Simulation summary

ordered Hf0.5Zr0.5O2 (#65), at 12 GPa by PBEsol → static k value 27 [lab value: Hf0.5Zr0.5O2 (ferroelectric orthorhombic, Pca21): static permittivity 40 (film, 10 nm, C-V measurement)]
CAsH6F, two-dimensional (2D) nanosheet by HSEsol → calculated minimum direct band gap 5.782 eV
LaYAl2O6 (I-42m), at 3 GPa by PBE → calculated minimum direct band gap 3.632 eV
Hf3N2O3 (#36) by MACE-MPA-0 (machine-learned potential) → ΔEf -2.8 eV per atom
Ga4N3P (#215), in the unit cell of Al4N3P by PET-OMAD-S (machine-learned potential) → polycrystalline longitudinal sound velocity 7.003 km s⁻¹, speed of sound (shear waves, polycrystal) 3.663 km s⁻¹, Debye temperature from elastic constants 523.7 K
ordered W0.75Mo0.25S2 (#187) by PBE+D3(BJ) → static k value 12
thallium lutetium sulfide (TlLuS2) (#166), uniaxial [0001] strain of +2%, laterally clamped by PBEsol → average nearest-neighbor distance 2.810 angstrom, distance from lutetium to the closest atom in its first coordination shell 2.680 angstrom, first-shell Lu bond distance (max.) 2.680 angstrom
Zn3SSe2 (#119), -3% [001] uniaxial strain by PBE (remark: without LO-TO splitting) → highest phonon wavenumber at q = 0 (without LO–TO splitting) 290 1/cm
zinc metastannate (ZnSnO3) (#12), -1% [010] uniaxial strain by PBE → effective mass of electrons 0.17 m_0
beta-quartz silica, +1% [0001] uniaxial strain by r2SCAN → mean atomic volume 14 A^3/atom [lab value: unstrained SiO2 (P6222): volume 13.23 Å³/atom (diffraction)]
ordered InTe0.5S0.5 (#69), +0.8% [001] uniaxial strain by r2SCAN → total energy per atom referenced to zero strain 0.184 meV atom⁻¹, longitudinal stress in uniaxial tension (+) or compression (−) 0.251 GPa
ruthenium disulfide (RuS2) (#164) by LDA → average DOS within approximately ±0.2 eV of the Fermi level 1.188 states/eV per atom, mean carrier speed at the Fermi energy 2.559 10⁵ m/s, largest atomic spin magnetic moment 0.000 μ_B, E − E_pyrite 461.5 meV atom⁻¹
Al4PAs2Sb (#25), -1% [001] uniaxial strain by PBEsol → unit-cell parameter a 4.081 angstrom, length of lattice vector b 4.083 angstrom, unit cell dimension c 11.36 angstrom, mass density 3.602 g/cm³, average nearest-neighbor distance 2.463 angstrom, distance from aluminum to the closest atom in its first coordination shell 2.409 angstrom
TaNbO5 (Pm), +1% uniaxial strain along [001] by mBJ → calculated E_gap 2.8 eV
TaNbMo3 (Cm) by PW91 (remark: doubtful: it includes the strain energy of another functional's geometry) → ΔEf -0.1 eV per atom
NiCu7 intermetallic (#65), at 4 GPa by PBE → mean atomic volume 12 A^3/atom
CdSnSi2O6 (C2/c), -1.2% biaxial strain in the (001) plane by HSE06@PBE → calculated minimum direct band gap 4.288 eV
Cu5NiSn2 intermetallic (#6), -0.8% [001] uniaxial strain by LAK → average DOS within approximately ±0.2 eV of the Fermi level 0.307 states/eV per atom
lanthanum titanium iron oxide (La2TiFeO6) (#148), (0001)-plane biaxial strain: -1% by PBE → total magnetic moment per atom 0.4 μB per atom
BST50 (BaSrTi2O6) (#8), (001)-plane biaxial strain: +2% by PBE → calculated minimum direct band gap 2.634 eV [lab value: BaSrTi2O6 (alloy, Pm-3m): smallest direct gap 3.96 eV (film, optical transmittance)]
tantalum arsenide (TaAs) (#186) by SevenNet-l3i5 (machine-learned potential) → mean atomic volume 21 A^3/atom
tin disulfide (SnS2), two-dimensional (2D) nanosheet, +4% uniaxial strain along the shortest lattice vector by PBEsol → total energy per atom referenced to zero strain 11.57 meV atom⁻¹, uniaxial stress (tension positive) 2.409 N/m
gallium antimonide (GaSb) (#119), at 1.5 GPa by r2SCAN → unit-cell parameter a 5.427 angstrom, unit cell dimension c 3.106 angstrom, mass density 6.954 g/cm³, average nearest-neighbor distance 2.822 angstrom, distance from gallium to the closest atom in its first coordination shell 2.822 angstrom, first-shell Ga bond distance (max.) 3.106 angstrom [lab value: GaSb (cubic, F-43m) at ambient pressure: density 5.61 g/cm³]
titanium niobium silicide (TiNbSi2) (#71) by PBEsol → average DOS within approximately ±0.2 eV of the Fermi level 0.489 states/eV per atom, mean carrier speed at the Fermi energy 5.252 10⁵ m/s, G_VRH 69.84 GPa, Young's modulus (Voigt–Reuss–Hill average) 182.7 GPa, isotropic Poisson ratio (VRH) 0.308, polycrystalline longitudinal sound velocity 6.766 km s⁻¹
WMo2Ni2 intermetallic (#12), +1% [100] uniaxial strain by PBE → first-shell Mo bond distance (max.) 3.045 angstrom, average Poisson strain -0.308 %
zirconium iron hydride (ZrFeH2) (#65) by PBEsol → average DOS within approximately ±0.2 eV of the Fermi level 0.621 states/eV per atom, spin polarization near the Fermi level -14.01 %
ruthenium palladium nickel germanide (RuPd2NiGe2) (#115), (001)-plane biaxial strain: +1% by r2SCAN → mean atomic volume 15 A^3/atom
GeBi2Sb2Te7 (#156) by rev-vdW-DF2 → ΔEf -0.2 eV per atom
NaRb3H4 (Fmm2) by r2SCAN (remark: doubtful) → directional harmonic mean hole mass ⟨1/mh*⟩⁻¹ 1.903 m_0
MnFe3 (P4/mmm) by PBEsol (remark: doubtful) → relative energy E_rel (reference: Cmmm structure) 4.52 meV atom⁻¹
Li2Pt intermetallic (#191) by PET-OMat-S (machine-learned potential) → ΔEf -0.6 eV per atom
NbTiSiGe (#47), at 10 GPa by optB88-vdW → calculated E_gap 0.0 eV